With MACE-MPA-0 (machine-learned potential), we obtain for W [P63/mmc] a cell volume per atom of 16.6 A^3/atom. In the lab, W (Im-3m) shows a volume of 15.85 Å³/atom (298 K, diffraction).
With PBE+D3(BJ), we obtain for CdTeMoO6 [P-421m] ((001) in-plane biaxial strain of +1%) a cell volume per atom of 14.3 A^3/atom. Experimentally, unstrained CdTeMoO6 (P-421m) has a volume of 14.07 Å³/atom (293 K, diffraction).
Calculations on Eu2Pt2In [C2/c] with PBE+U yield a cell volume per atom of 25.0 A^3/atom.
With PBE+D3(BJ), we obtain for β-Si3N4 [P63/m] (at 6 GPa) a cell volume per atom of 10.3 A^3/atom. Experiment gives Si3N4 (P63/m) at ambient pressure a volume of 10.39 Å³/atom (200 K, diffraction).
With PET-MAD-S 1.6 (machine-learned potential), we obtain for GeSi8C3 [Cm] (under uniaxial strain of +2% in the [001] direction) a cell volume per atom of 16.1 A^3/atom.
With MACE-MPA-0 (machine-learned potential), we obtain for WC-type CrC [P-6m2] (-1% biaxial strain in the (0001) plane) a cell volume per atom of 8.1 A^3/atom.
With PBE+D3(BJ), we obtain for Tl2Ga2Se3Te [P3m1] a cell volume per atom of 28.5 A^3/atom.
With GGA-PBE, we obtain for CoNiSi4 [R-3m] (-0.8% uniaxial strain along [0001]) a cell volume per atom of 13.0 A^3/atom.